Calculated properties

According to PET-OMat-S (machine-learned potential), Au6CSi2 in P-62m (at 8 GPa) has a volume of 15.7 Å³/atom.

At the PBEsol level, CuNa3O3 in P42/mnm (+1.5% biaxial strain in the (110) plane, other dimensions held) (remark: doubtful) shows a theoretical smallest direct gap of 1.134 eV.

At the r2SCAN level, Ba2AlNbO6 (barium aluminum niobate) in Fm-3m (remark: doubtful) shows a mean electron effective mass of 1.10 m_e.

At the SCAN level, LaNi2P2 in I4/mmm (+2% uniaxial strain along [110], other dimensions held) (remark: doubtful: it relaxed to a cell whose proportions differ from the given one's by over 8%) shows a density of states within about 0.2 eV of the Fermi level of 0.582 states/eV per atom, an energy relative to the unstrained cell of 4.106 meV/atom and a uniaxial stress, positive in tension of 3.780 GPa.

According to PBE+D3(BJ), WMoS4 in C2/m has a shortest distance from W to its first shell of neighbours of 2.400 Å and a longest distance from W to its first shell of neighbours of 2.405 Å.

According to PBE, O6SnSr2Zr in I4/m (+1% biaxial strain in the (110) plane) has an energy relative to the unstrained cell of 2.621 meV/atom and a mean in-plane stress, positive in tension of 2.918 GPa.

According to PBEsol, anatase-type zirconium dioxide has a volume of 14.2 Å³/atom. In the lab, ZrO2 (P21/c) shows a volume of 11.74 Å³/atom (diffraction).

At the PBE level, Al2Sn in Immm (-0.8% biaxial strain in the (010) plane) shows a longest distance from Al to its first shell of neighbours of 3.195 Å and a strain normal to the (010) plane of 0.474 %.

At the PBEsol level, CeVO3 in Pm-3m (remark: doubtful) shows a largest spin moment on one atom of 0.983 μB.

According to PBE+D3(BJ), ordered W0.75Mo0.25Se2 in Pmm2 (+1.5% biaxial strain in the (010) plane) has a volume of 20.3 Å³/atom.

At the GFN1-xTB (tight binding) level, ordered W0.25Mo0.75S2 in Imm2 (+5.4% shear strain between [100] and [001]) (remark: doubtful: it relaxed to a cell whose proportions differ from the given one's by over 8%) shows a mean electron effective mass of 0.84 m_e.

According to r2SCAN, CaPd5 in P6/mmm (+0.8% biaxial strain in the (0001) plane) has a volume of 18.1 Å³/atom. In the lab, unstrained CaPd5 (P6/mmm) shows a volume of 16.15 Å³/atom (diffraction).

According to PET-MAD-S 1.6 (machine-learned potential), GeSi5W3 in Imm2 has a bulk modulus of 197 GPa.

At the PBE+D3(BJ) level, BiSbSe2Te in C2/m (-1% uniaxial strain along [001]) shows a volume of 28.9 Å³/atom.

According to PBEsol, LiFePO4 (LFP) in I-4 (spins alternating (110) planes) has a density of 3.142 g/cm³ and a mean distance to the nearest neighbour of 1.675 Å. As measured, LiFePO4 (olivine, Pnma) has a density of 3.6 g/cm³ (theoretical density).

According to PBEsol, ordered Ta0.5Nb0.5P in P-6 has a volume of 17.5 Å³/atom.

At the PBE level, CHfNZr in P21/m (+2.25% shear strain between [100] and [010]) shows a theoretical band gap of 0.00 eV.

At the PBEsol level, L12 Pt3Zn in Pm-3m shows a lowest optical phonon at the zone centre (negative if imaginary) of 112.0 cm⁻¹.

At the PBEsol level, Ge2HfO8Sn in Cmm2 shows a hole mass (harmonic mean over directions) of 1.641 m_e, a shear modulus (Hill average) of 110.5 GPa, a Young's modulus (Hill average) of 282.8 GPa, a Poisson's ratio (Hill average) of 0.280 and a longitudinal speed of sound in a polycrystal of 7.048 km/s.

At the PBE level, a 2D sheet of SbScSe2Te (+1% biaxial strain in its plane) (remark: doubtful) shows an electron affinity of 4.00 eV.

According to PBEsol, ordered Mg0.5Zn0.5O in I-42d (-1% biaxial strain in the (100) plane) (remark: without LO-TO splitting) has a highest zone-center phonon frequency of 550 cm-1.

At the MACE-MPA-0 (machine-learned potential) level, SrCaZr2O6 in P4/mmm shows an elastic constant C11 of 319.0 GPa, an elastic constant C12 of 80.90 GPa, an elastic constant C13 of 77.76 GPa, an elastic constant C33 of 322.0 GPa and an elastic constant C44 of -5.80 GPa.

At the PBEsol level, Ba2TiSnO6 in P4/mmm (+2.4% biaxial strain in the (001) plane) shows an energy relative to the unstrained cell of 14.34 meV/atom and a mean in-plane stress, positive in tension of 7.103 GPa.

According to PBE, Ba2CuTe3 in P-6 has a volume of 49.6 Å³/atom.

At the SevenNet-0+D3(BJ) (machine-learned potential) level, AlInGa2O6 in P-3m1 (remark: without LO-TO splitting) shows a highest zone-center phonon frequency of 672 cm-1.

According to MS2, ordered ZnSe0.25Te0.75 in P-4m2 (remark: doubtful: it includes the strain energy of another functional's geometry) has a formation energy of -0.45 eV/atom.

According to LDA, MgO3Zn2 in Imm2 (+1.6% biaxial strain in the (001) plane) has an energy relative to the unstrained cell of 1.505 meV/atom and a mean in-plane stress, positive in tension of 1.238 GPa.

According to r2SCAN, CdTe3Zn2 in P3m1 has a static dielectric constant of 10.8.

At the LDA level, PtSe2Te2Ti in P3m1 (remark: doubtful: the average over energy may be far from the value at the Fermi level itself, and can even change the other way) shows a density of states within about 0.4 eV of the Fermi level of 0.416 states/eV per atom.

According to PBE0, MnCl3 (manganese(III) chloride) in P3212 (remark: not the ground state) has a net magnetic moment of 1.00 μB/atom.

According to WC, ordered Hf0.25Ti0.75O2 in C2/m (+0.75% uniaxial strain along [001]) (remark: doubtful) has a mean electron effective mass of 0.91 m_e.

According to r2SCAN, La2O8SbTa in Cm (+2% biaxial strain in the (010) plane) has a mean electron effective mass of 1.38 m_e.